Task: estimate the WC result for cubic Li₃Sb (space group Fm3̄m) (remark: doubtful: it includes the strain energy of another functional's geometry).
Answer: ΔH_f -0.7 eV atom⁻¹

Q: What does DFT (PBEsol) give for ZnAl₂O₄ spinel (space group Fd3̄m) (remark: without LO-TO splitting)?
A: The highest phonon wavenumber at q = 0 (without LO–TO splitting) is 751 1/cm.
In the lab, ZnAl2O4 (Fd-3m) shows a highest zone-centre phonon of 758 cm⁻¹ (single crystal, Raman).

Task: estimate the DFT (PBEsol) result for orthorhombic Zr₃VN₄ (space group Pmm2).
Answer: cell volume per atom 11 A^3/atom

Task: estimate the r2SCAN meta-GGA result for tetragonal BeCdGe₂As₄ (space group I4̄) ([001] axis strained by +2%, remaining dimensions unchanged).
Answer: lowest ω_opt(Γ) (< 0 if imaginary) 72.34 1/cm

Task: estimate the SevenNet-0 (machine-learned potential) result for tetragonal RbClF (space group I4/mmm).
Answer: G_H 6.28 GPa, Hill-averaged Young's modulus 16.89 GPa, elastic stiffness c11 31.42 GPa, elastic stiffness c12 11.01 GPa, elastic stiffness c13 10.21 GPa and elastic stiffness c33 38.08 GPa

Task: estimate the DFT (PBEsol) result for orthorhombic MgPt₅ (space group Cmmm) (ε_[100] = -0.75%, uniaxial).
Answer: density of states within about 0.2 eV of the Fermi energy 0.810 states/eV per atom, strain energy 0.566 meV atom⁻¹ and applied uniaxial stress (σ > 0 for tension) -1.435 GPa

Task: estimate the r2SCAN meta-GGA result for AgIn3Ga2S4Se4 (space group P-4).
Answer: ΔH_f -0.7 eV atom⁻¹

Q: What does MS2 give for ZrRhAs (space group F-43m)?
A: The effective mass of electrons is 0.32 m_e.

Task: estimate the DFT-LDA result for hexagonal YSH (space group P6̄m2).
Answer: cell volume per atom 14 A^3/atom

Q: What does DFT-LDA give for tetragonal MgLa₂N₂ (space group I4/mmm)?
A: The density of states within about 0.2 eV of the Fermi energy is 0.392 states/eV per atom.

Q: What does r²SCAN+SOC give for trigonal Mg₅ZnSe₂Te₄ (space group P3m1)?
A: The orientationally averaged effective hole mass (harmonic average) is 0.374 m_e.

Task: estimate the TPSS result for tetragonal TaTiNb₄Si₄ (space group P4/m) (ε_biax = +1% in the (001) plane).
Answer: density of states within about 0.2 eV of the Fermi energy 0.562 states/eV per atom

Q: What does r2SCAN meta-GGA give for monoclinic Sc₂SnSe₄ (space group C2/m) (remark: doubtful)?
A: The total (electronic + ionic) dielectric constant is 49.

Task: estimate the MACE-MPA-0 (machine-learned potential) result for MgGeP2 (space group I-42d).
Answer: cell volume per atom 22 A^3/atom

Q: What does DFT-LDA give for hexagonal Ti₆Al₂C (space group P6̄2m) (at the lattice parameters of Ti₆Ga₂C)?
A: The density of states within about 0.2 eV of the Fermi energy is 0.865 states/eV per atom.

Task: estimate the vdW-DF2 result for TaCu2Ga3 (space group P4/mmm) (remark: without LO-TO splitting).
Answer: highest phonon wavenumber at q = 0 (without LO–TO splitting) 176 1/cm

Task: estimate the HSE06 hybrid DFT result for cubic LiMgPtAs (space group F4̄3m).
Answer: bulk modulus B_0 101 GPa

Task: estimate the DFT (PBEsol) result for orthorhombic HfSi₂C₃ (space group Imm2).
Answer: cell volume per atom 12 A^3/atom

Task: estimate the r2SCAN meta-GGA result for ZnCdI4 (space group P2221).
Answer: lowest ω_opt(Γ) (< 0 if imaginary) 24.35 1/cm, relative permittivity ε_r (electronic contribution, averaged over directions) 3.919 and directionally averaged long-wavelength refractive index 1.980

Task: estimate the PET-OMAD-S (machine-learned potential) result for tetragonal BaMg₃La₂ (space group P4/mmm) (ε_[110] = -4.5%, uniaxial) (remark: without LO-TO splitting).
Answer: highest phonon wavenumber at q = 0 (without LO–TO splitting) 197 1/cm

Task: estimate the DFT-LDA result for monoclinic Mg₂Te₃O (space group P2₁).
Answer: calculated smallest valence-to-conduction band gap at the same k-point 1.134 eV

Q: What does r2SCAN meta-GGA give for monoclinic Ag₂HgSnS₃Se (space group Cm) (ε_[010] = +1%, uniaxial)?
A: The calculated bandgap is 0.2 eV.

Task: estimate the HSE06 hybrid DFT result for NiPt5Cu4Ga2 (space group C2/m) (at 12 GPa).
Answer: cell volume per atom 13 A^3/atom

Q: What does optPBE-vdW give for triclinic Mg₂Ag₂Ga₂Se₃S₃ (space group P1)?
A: The orientationally averaged effective hole mass (harmonic average) is 1.024 m_e and the MgAgGaSe₃–MgAgGaS₃ mixing energy (Cm endmembers as reference) is 5.045 meV atom⁻¹.